DFT results

At the r²SCAN level, rhombohedral Sr$_3$Nb$_2$O$_8$ [R$\bar{3}$m, No. 166] shows a mean atomic volume of 15.7 Å³/atom.

At the r²SCAN level, orthorhombic VO$_2$ (vanadium dioxide) [Pnma, No. 62] shows a mean atomic volume of 10.9 Å³/atom. In experiments on VO2 (P21/c), the volume is 9.79 Å³/atom (diffraction).